Cs2ZrClBr5 in I4mm / OFR2 (remark: doubtful) / hole eff. mass (directional harmonic avg.): 1.260 m₀
molybdenum carbide (Mo6C5) in C2/m / hybrid DFT (HSE06) / electronic density of states near the Fermi level (within about 0.4 eV): 0.469 states/eV per atom
NiRuF6 in P312, -3% uniaxial strain along [1-100], other dimensions held / AM05 / magnetic moment: 0.50 μB per atom
intermetallic Nb4Au in Fmmm / PET-OMAD-S (machine-learned potential) / atomic volume: 17.3 Å^3/atom
C9H9NO2 in P-1, -2.4% biaxial strain in the (001) plane / r²SCAN+D3(BJ)-ATM (remark: doubtful) / electron band mass: 1.46 m₀
Ba2CaB6O12 in R-3 / DFT (r2SCAN) / hole eff. mass (directional harmonic avg.): 2.822 m₀ / median optical transition energy E_med: 12.19 eV
platinum silicide (PtSi2) in Pnnm / hybrid DFT (HSE06) / atomic volume: 15.7 Å^3/atom
Hg6TeS3Se2, 2D slab / DFT (LDA) (remark: doubtful) / IP: 5.49 eV
Mg2HgZn2Se5 in I-4m2 / PET-OMat-S+D3(BJ) (machine-learned potential) / G_VRH: 18.20 GPa / aggregate Young's modulus Y (VRH): 49.08 GPa / C11: 84.52 GPa / C12: 30.23 GPa / C13: 46.96 GPa / C33: 69.46 GPa
InGa4PAs4 in R3m / hybrid DFT (HSE06) / theoretical lowest direct band-gap energy E_dir: 0.938 eV
intermetallic Ca2Au2Cu3 in C2/m / DFT (r2SCAN) / E_f: -0.38 eV/atom
intermetallic RuIn3 in P4_2/mnm / DFT (r2SCAN) / theoretical E_gap: 0.39 eV
intermetallic NiPd2CuSn4 in C2/m, +1.2% uniaxial strain along [001] / DFT (PBEsol) / atomic volume: 18.6 Å^3/atom
intermetallic NdPd2Pb2 in I4/mmm / PET-OMat-S (machine-learned potential) (remark: not the ground state) / E_f: -0.39 eV/atom
indium lead zirconium oxide (In2PbZrO6) in R3 / r²SCAN0 / theoretical E_gap: 4.65 eV
cobalt nickel silicide (CoNi3Si8) in Cmmm, +2.25% biaxial strain in the (010) plane / SevenNet-l3i5 (machine-learned potential) / atomic volume: 13.3 Å^3/atom
potassium silver oxide (KAgO2) in Cmcm / DFT (r2SCAN) / E_f: -0.82 eV/atom
titanium vanadium oxide (TiVO3) in R3c / DFT (PBEsol) (remark: not the ground state) / magnetic moment: 0.27 μB per atom
CBr4 phase II / r²SCAN+D3(BJ) / electron band mass: 2.94 m₀
Cu2HgSiS4 in I-42m / r²SCAN+D3(BJ) / hole eff. mass (directional harmonic avg.): 0.528 m₀
sodium tin arsenide (NaSn2As2) in R-3m, +1.5% uniaxial strain along [1-100] / DFT (PBEsol) / theoretical E_gap: 0.00 eV [measured: unstrained NaSn2As2 (R-3m): band gap 0 eV (metallic, no gap)]
calcium vanadium oxide (CaV2O4) in Fd-3m / MN15 (remark: doubtful: the k-mesh, or the interpolation on it, may be too coarse) / theoretical E_gap: 1.03 eV [measured: CaV2O4 (calcium ferrite type, Pnma): optical gap 0.07 eV (polycrystal, optical conductivity)]
nickel aluminum chloride (NiAlCl6) in C2/m, +4.5% biaxial strain in the (100) plane / hybrid DFT (HSE06) / maximum local spin moment: 1.071 μB
intermetallic SrLiBi in P-6m2 / WC / atomic volume: 29.7 Å^3/atom